Calculated properties

Within r2SCAN+rVV10, the cerium niobium antimonide CeNb₂Sb₄ (P2₁/m) is found to have a largest atomic moment of 0.97 μB, a magnetisation of 0.00 T and a size of the spin polarisation at Fermi level of 0.00 %.
Within r2SCAN, AlCr2TiN4 (Imma) is found to have a largest atomic moment of 2.30 μB, a magnetisation of 0.33 T, a size of the spin polarisation at Fermi level of 86 % and a lead of parallel spins over the best other order of -28 meV per magnetic atom.
Within r2SCAN+U, Ru2VO5 (Pm) is found to have a largest atomic moment of 1.38 μB, a magnetisation of 0.00 T and a size of the spin polarisation at Fermi level of 0.00 %.
MoMn3C (P-4m2) was studied in r2SCAN, where its largest atomic moment equals 2.35 μB, its magnetisation equals 0.00 T and its size of the spin polarisation at Fermi level equals 0.00 %.
Within r2SCAN, Fe3Ni (P4/mmm) is found to have a largest atomic moment of 3.02 μB, a magnetisation of 2.33 T, a size of the spin polarisation at Fermi level of 51 % and a lead of parallel spins over the best other order of 150 meV per magnetic atom.
Within r2SCAN, the copper aluminum oxide CuAl₃O₆ (R3) is found to have a largest atomic moment of 1.03 μB, a magnetisation of 0.27 T and a lead of parallel spins over the best other order of 3 meV per magnetic atom.
the actinium manganese nitride AcMnN₂ (Cmce) was studied in r2SCAN, where its largest atomic moment equals 2.71 μB, its magnetisation equals 0.00 T, its size of the spin polarisation at Fermi level equals 0.00 % and its lead of parallel spins over the best other order equals -293 meV per magnetic atom.
Within r2SCAN+rVV10, the vanadium copper phosphide VCu₃P₂ (P2₁) (remark: the magnetic order is undecided) is found to have a largest atomic moment of 0.63 μB, a magnetisation of 0.04 T, a size of the spin polarisation at Fermi level of 2 % and a lead of parallel spins over the best other order of -1 meV per magnetic atom.
Within r2SCAN, the molybdenum nitride Mo₃N₄ (P3̄1m) (remark: the magnetic order is undecided) is found to have a largest atomic moment of 0.52 μB, a magnetisation of 0.04 T, a size of the spin polarisation at Fermi level of 59 % and a lead of parallel spins over the best other order of 1 meV per magnetic atom.
Within r2SCAN, V₃Fe₃Sn₄ intermetallic (P3m1) is found to have a largest atomic moment of 2.79 μB, a magnetisation of 0.52 T, a size of the spin polarisation at Fermi level of 8 % and a lead of parallel spins over the best other order of -34 meV per magnetic atom.
Within r2SCAN+rVV10, the tin rhenium chloride SnReCl₆ (P3̄1c) is found to have a largest atomic moment of 1.71 μB, a magnetisation of 0.00 T and a lead of parallel spins over the best other order of -49 meV per magnetic atom.
the lithium rhodium oxide Li₅Rh₃O₈ (R3̄m) was studied in r2SCAN, where its largest atomic moment equals 0.32 μB, its magnetisation equals 0.00 T, its size of the spin polarisation at Fermi level equals 0.00 % and its lead of parallel spins over the best other order equals -19 meV per magnetic atom.
Measurements on FeGaO3 (Pna21) find an ordered moment of 3.9 μB (for Fe, Fe1 site). Measurements on FeGaO3 (orthorhombic Pc2_1n, Pna21) find a saturation moment per atom of 0.09 μB (ceramic, 5 K, vibrating sample magnetometry). Within r2SCAN+U, gallium ferrite (Cm) is found to have a largest atomic moment of 3.97 μB, a magnetisation of 0.00 T and a lead of parallel spins over the best other order of -152 meV per magnetic atom.
Within r2SCAN, NbMn₄Al₈ intermetallic (I4/mmm) is found to have a largest atomic moment of 2.57 μB, a magnetisation of 0.60 T, a size of the spin polarisation at Fermi level of 27 % and a lead of parallel spins over the best other order of 54 meV per magnetic atom.
the manganese iron rhenium fluoride Mn₂FeRe₂F₁₅ (Cc) was studied in r2SCAN+U, where its largest atomic moment equals 4.10 μB and its magnetisation equals 0.00 T.
NiZrWN4 (P4122) was studied in r2SCAN, where its largest atomic moment equals 1.46 μB, its magnetisation equals 0.00 T and its lead of parallel spins over the best other order equals -19 meV per magnetic atom.
Within r2SCAN+rVV10, CrMnAsF (Pmmn) is found to have a largest atomic moment of 3.99 μB, a magnetisation of 0.00 T, a size of the spin polarisation at Fermi level of 0.00 % and a lead of parallel spins over the best other order of -172 meV per magnetic atom.
Within r2SCAN, Cs2Co3FeTe4 (P1) is found to have a largest atomic moment of 3.20 μB, a magnetisation of 0.00 T and a lead of parallel spins over the best other order of -40 meV per magnetic atom.
Within r2SCAN, Pr₃Lu₃CrSbTe (P6̄2m) (remark: 4f moments left out) is found to have a largest atomic moment of 3.46 μB, a magnetisation of 0.00 T, a size of the spin polarisation at Fermi level of 0.00 % and a lead of parallel spins over the best other order of -37 meV per magnetic atom.
Within r2SCAN+U, the lithium vanadium oxide Li₂VO₂ (P3̄m1) is found to have a largest atomic moment of 2.23 μB, a magnetisation of 0.00 T and a lead of parallel spins over the best other order of -164 meV per magnetic atom.
Within HSE06, SrLa₂Al₂CrO₉ (I4/mmm) is found to have a largest atomic moment of 1.63 μB, a magnetisation of 0.00 T and a lead of parallel spins over the best other order of -35 meV per magnetic atom.
Within r2SCAN, the potassium manganese copper arsenide KMn₃CuAs₃ (P4/nmm) is found to have a largest atomic moment of 3.87 μB, a magnetisation of 0.00 T, a size of the spin polarisation at Fermi level of 0.00 % and a lead of parallel spins over the best other order of -289 meV per magnetic atom.
Within r2SCAN, MgVCrCuZnSn (C2/m) is found to have a largest atomic moment of 3.46 μB, a magnetisation of 0.00 T and a size of the spin polarisation at Fermi level of 0.00 %.
Within r2SCAN, ZrCo₂Ag intermetallic (P4/nmm) (remark: the magnetic order is undecided) is found to have a largest atomic moment of 1.96 μB, a magnetisation of 0.00 T, a size of the spin polarisation at Fermi level of 0.00 % and a lead of parallel spins over the best other order of -2 meV per magnetic atom.